Calculated properties

| formula | space group | system | lab value | method | remark | result |
|---|---|---|---|---|---|---|
| GaInAsSb | P3m1 | - | - | DFT-r2SCAN | - | lattice constant a 4.328 Å; lattice constant c 21.26 Å; density 5.508 g/cm³; mean distance to the nearest neighbour 2.603 Å; shortest distance from As to its first shell of neighbours 2.458 Å; longest distance from As to its first shell of neighbours 2.649 Å |
| SrSnTe2 | R-3m | - | - | DFT-r2SCAN | - | lattice constant a 4.635 Å; lattice constant c 22.90 Å; density 5.394 g/cm³; mean distance to the nearest neighbour 3.263 Å |
| AuAg4In | P2/m | - | - | DFT-r2SCAN | doubtful: the k-mesh, or the interpolation on it, may be too coarse | lattice constant a 4.071 Å; lattice constant b 4.147 Å; lattice constant c 6.711 Å |
| α-tin monoselenide | - | under uniaxial strain of +0.8% in the [100] direction | SnSe (orthorhombic Pnma): a = 11.48 Å (Pnma setting, powder X-ray diffraction, on the paper's own axes); unstrained SnSe (Pnma): density = 6.179 g/cm³ | r2SCAN+rVV10 | - | lattice constant a 11.67 Å; lattice constant b 4.128 Å; lattice constant c 4.552 Å; density 5.987 g/cm³; mean distance to the nearest neighbour 2.753 Å; shortest distance from Se to its first shell of neighbours 2.753 Å |
| Cu2GeS2Te | Cm | - | - | DFT-r2SCAN | - | lattice constant a 6.803 Å; lattice constant b 11.46 Å; lattice constant c 3.934 Å; density 5.194 g/cm³; mean distance to the nearest neighbour 2.323 Å; mean distance from Ge to its 2 nearest neighbours 2.245 Å |
| SrMgAl4 | P6/mmm | - | - | DFT-r2SCAN | - | lattice constant a 4.612 Å; lattice constant c 7.312 Å; density 2.711 g/cm³; mean distance to the nearest neighbour 2.857 Å; shortest distance from Sr to its first shell of neighbours 3.465 Å; longest distance from Sr to its first shell of neighbours 3.656 Å |
| MnP-type vanadium monosulfide | - | (001) biaxial strain, ε = +1% | VS (Pnma): a = 5.854, b = 3.31, c = 5.825 Å (diffraction, on the paper's own axes); unstrained VS (hexagonal, P63/mmc): density = 4.89 g/cm³ (theoretical density) | DFT-PBEsol | - | lattice constant a 5.828 Å; lattice constant b 3.181 Å; lattice constant c 5.666 Å; density 5.248 g/cm³; mean distance to the nearest neighbour 2.309 Å; shortest distance from S to its first shell of neighbours 2.309 Å |
| Ca2Cu2PAs | P-6m2 | - | - | DFT-r2SCAN | - | lattice constant a 4.087 Å; lattice constant c 7.918 Å; density 4.540 g/cm³; mean distance to the nearest neighbour 2.593 Å |
| SiSTe | R-3m | (0001) biaxial strain, ε = +1.5% | - | r2SCAN+D3(BJ) | - | lattice constant a 3.566 Å; lattice constant c 37.69 Å; density 4.507 g/cm³; mean distance to the nearest neighbour 2.491 Å; shortest distance from Si to its first shell of neighbours 2.404 Å; longest distance from Si to its first shell of neighbours 2.404 Å |
| Si2S3O | C2 | - | - | DFT-HSE06 | - | lattice constant a 9.647 Å; lattice constant b 5.703 Å; lattice constant c 5.264 Å; density 2.234 g/cm³; mean distance to the nearest neighbour 1.878 Å; β of the conventional cell 120.2 ° |
| HfTiZnIn | P4mm | - | - | DFT-r2SCAN | - | lattice constant a 2.988 Å; lattice constant c 8.204 Å; density 9.214 g/cm³; mean distance to the nearest neighbour 2.841 Å; shortest distance from Ti to its first shell of neighbours 2.753 Å; longest distance from Ti to its first shell of neighbours 3.021 Å |
| Ti2WIn | P4/mmm | - | - | DFT-r2SCAN | - | lattice constant a 3.292 Å; lattice constant c 6.420 Å; density 9.411 g/cm³; mean distance to the nearest neighbour 2.780 Å; shortest distance from In to its first shell of neighbours 2.935 Å; longest distance from In to its first shell of neighbours 3.292 Å |
| naquite (iron monosilicide) | - | - | a = 4.49 Å (cubic), density = 6.21 g/cm³ (cubic) | DFT-r2SCAN | - | lattice constant a 4.405 Å; density 6.524 g/cm³; mean distance to the nearest neighbour 2.257 Å; shortest distance from Fe to its first shell of neighbours 2.257 Å; longest distance from Fe to its first shell of neighbours 2.701 Å |
| magnesium germanium phosphide (MgGeP2) | P-4m2 | - | MgGeP2 (sphalerite, F-43m): density = 2.92 g/cm³ (298 K, X-ray) | DFT-r2SCAN | - | lattice constant a 3.846 Å; lattice constant c 5.919 Å; density 3.013 g/cm³; mean distance to the nearest neighbour 2.394 Å; shortest distance from Mg to its first shell of neighbours 2.497 Å; longest distance from Mg to its first shell of neighbours 2.497 Å |
| KCd2AlSe4 | I-4 | under an applied pressure of 2 GPa | - | DFT-r2SCAN | - | lattice constant a 6.020 Å; lattice constant c 12.65 Å; density 4.396 g/cm³; mean distance to the nearest neighbour 2.526 Å; mean distance from the K site to its 4 nearest neighbours 2.979 Å |
| Cd4MgS4Se | R3m | - | - | DFT-r2SCAN | - | lattice constant a 4.161 Å; lattice constant c 51.02 Å; density 4.436 g/cm³; mean distance to the nearest neighbour 2.527 Å; shortest distance from Cd to its first shell of neighbours 2.538 Å; longest distance from Cd to its first shell of neighbours 2.648 Å |